First-principles data

Measurements on KH3Se2O6 (Pbcn) find an optical gap of 4.9 eV (single crystal, 298 K, approximate value, optical absorption edge). We ran mTASK on KH₃Se₂O₆ [Pbcn] (after r2SCAN+rVV10 structural relaxation) and found that its calculated band gap is 6.23 eV.
We ran r2SCANh on tetragonal scheelite BiVO₄ and found that its calculated band gap is 3.17 eV.
In experiments on LiTaO3 (R3c), the band gap is 4.8 eV. We ran B3LYP on ferroelectric LiTaO₃ (structure relaxed at the r²SCAN level) and found that its calculated band gap is 5.73 eV.
When Pb7O4(BO3)Br3 [C2/c] is calculated with r2SCANh, the calculated band gap is 2.92 eV.
We ran HSE06+D3 on cesium lutetium sulfide (CsLu₇S₁₁) [Cmce] and found that its calculated band gap is 2.73 eV.
We ran MS2 on celestine (SrSO₄) [Pnma] and found that its calculated band gap is 6.64 eV.
We ran PBE0 on kosmochlor (NaCrSi₂O₆) and found that its calculated band gap is 5.62 eV.
We ran HSE06 on thallium copper niobium selenide (Tl₃CuNb₂Se₁₂) [P2₁/c] (after r2SCAN+rVV10 structural relaxation) (remark: it relaxed far from the starting structure) and found that its calculated band gap is 1.67 eV.
When Ag3PO4 [P-43n] (on the r2SCAN structure) is calculated with r2SCAN0, the calculated band gap is 2.80 eV.
We ran PBE0 on copper cobalt tin sulfide (Cu₂CoSnS₄) [I-42m] (structure relaxed at the r²SCAN level) and found that its calculated band gap is 2.20 eV.
As measured, RuSe2 (Pa-3) has an optical gap of 1.0 eV (pyrite, polycrystal). We ran r2SCAN+D3 on ruthenium selenide (RuSe₂) [Pa-3] and found that its calculated band gap is 0.49 eV.
Experimentally, NiPS3 (C2/m) has an optical gap of 1.8 eV (roughly, the onset of absorption above weak d–d peaks, between 10 and 400 K, by spectroscopic ellipsometry, on a single crystal). We ran G₀W₀@r2SCAN+U with spin-orbit coupling on NiPS₃ [C2/m] (after r2SCAN+rVV10 structural relaxation) and found that its calculated band gap is 3.37 eV.
Experiment gives Cs2MgSn3Se8 (P212121) a band gap of 1.92 eV (orthorhombic). We ran G₀W₀@r2SCAN, plus r2SCAN's shift by spin-orbit coupling on Cs2MgSn3Se8 [P212121] (on the r2SCAN+rVV10 structure) and found that its calculated band gap is 2.62 eV.
In the lab, InP (F-43m) shows a band gap of 1.35 eV (300 K). We ran HSE06 on zincblende InP (after r2SCAN+rVV10 structural relaxation) and found that its calculated band gap is 1.42 eV.
We ran HSE06 on aluminum iodide (AlI₃) [P2₁/c] and found that its calculated band gap is 4.38 eV.
As measured, Cs2Hg6S7 (P42nm) has a band gap of 1.63 eV (single crystal, direct, undoped). When Cs2Hg6S7 [P42nm] is calculated with HSEsol, the calculated band gap is 1.41 eV.